First-principles data

Compound & Symmetry & System & Functional & Mean atomic volume [Å³ per atom] & measured \\
\hline
CuGa5S8 & F-43m & - & DFT (r2SCAN) & 18.4 & - \\
chalcopyrite CuInSe$_2$ & I$\bar{4}$2d, #122 & spin-restricted & DFT (r2SCAN) & 24.6 & CuInSe2 (I-42d): volume 24.30 Å³/atom (293 K, diffraction) \\
ZrVZn & I4/mmm, #139 & - & r2SCAN+rVV10 & 17.3 & - \\
Dy$_3$Cu$_6$Sn$_5$ & Immm, #71 & - & r2SCAN+rVV10 & 18.9 & - \\
La$_3$Pd$_4$Ge$_4$ & Immm, #71 & - & DFT (r2SCAN) & 21.4 & - \\
Sr$_2$Ca$_2$In$_2$N & I4$_1$/amd, #141 & - & DFT (r2SCAN) & 27.5 & - \\
MgCd$_2$Se$_3$ & Imm2, #44 & - & r2SCAN+rVV10 & 27.6 & - \\
Na$_3$MoO$_4$ & Pmn2$_1$, #31 & - & r2SCAN+U+rVV10 & 14.0 & - \\
Zr$_7$Pd$_{16}$Ga$_8$Sn & Fm$\bar{3}$m, #225 & - & DFT (PBEsol) & 16.1 & - \\
ZnGa$_3$ & Pm$\bar{3}$m, #221 & - & DFT (r2SCAN) & 16.9 & - \\
ZrIrBe & Pmma, #51 & - & DFT (r2SCAN) & 14.4 & - \\
CaRhIn & Pnma & - & DFT (r2SCAN) & 21.8 & - \\